{"formula": "Nb4W2Si3Ge", "sg": "Imma", "xc": "PET-MAD-S 1.6 (machine-learned potential)", "incompressibility [GPa]": 195}
{"formula": "ordered GaTe0.5Se0.5", "sg": "P63mc", "xc": "rev-vdW-DF2", "incompressibility [GPa]": 27}
{"formula": "ordered Sn0.5Si0.5O2", "sg": "Cmmm", "xc": "DFT (PBEsol)", "incompressibility [GPa]": 242}
{"formula": "AgGe2Te3", "sg": "C2/m", "case": "C2/m-type ordering", "xc": "MACE-MPA-0 (machine-learned potential)", "incompressibility [GPa]": 48}
{"formula": "Ir8Ga intermetallic", "sg": "I4/mmm", "xc": "MACE-MPA-0 (machine-learned potential)", "incompressibility [GPa]": 368}
{"formula": "CaBeNH", "sg": "P3m1", "xc": "SevenNet-0 (machine-learned potential)", "incompressibility [GPa]": 79}
{"formula": "manganese ruthenium phosphide MnRuP", "sg": "P-62m", "xc": "DFT (PBEsol)", "remark": "not the ground state", "incompressibility [GPa]": 201, "observed": "bulk modulus 158 GPa (hexagonal Fe2P-type, powder, 300 K, high-pressure synchrotron XRD)"}
{"formula": "PtAg3 intermetallic", "sg": "P63/mmc", "case": "initial space group P63/mmc", "xc": "DFT (PBEsol)", "incompressibility [GPa]": 130}